Computed values

cubic cesium lead chloride; DFT-LDA; volume: 34.2 Å³ per atom; vs experiment: volume 35.22 Å³/atom (diffraction)
CoNi4Si3Y2 in P-4m2, uniaxially strained by -2% along [100]; r2SCAN meta-GGA; lattice constant c: 9.584 Å; density: 6.332 g/cm³; mean distance to the nearest neighbour: 2.436 Å; shortest distance from Y to its first shell of neighbours: 2.982 Å; longest distance from Y to its first shell of neighbours: 3.124 Å; mean transverse strain: 0.580 %
Cs6RbKAg4P4 in Cm; PET-OMAD-S (machine-learned potential) (remark: without LO-TO splitting); highest zone-center phonon: 291 cm⁻¹
MgHfYAg in P4mm; TM; reflectance at 589 nm: 59.47 %; refractive index at 589 nm: 2.654; extinction coefficient at 589 nm: 3.583; refractive index at 193 nm: 1.078; extinction coefficient at 193 nm: 1.685